Crystal; Symmetry; Theory; Calculated bandgap [eV]; observed
ScSbS3; R3m, no. 160; HSE; 1.7; -
In2Te5; Cc, no. 9; HSE06+D3; 1.4; -
Cr3Nb3N; Fd-3m, no. 227; HSE; 0.0; -
LaTaON2; Fmmm; r2SCAN+rVV10; 1.0; LaTaON2 (alloy, C2/m): band gap 1.9 eV (optical measurement)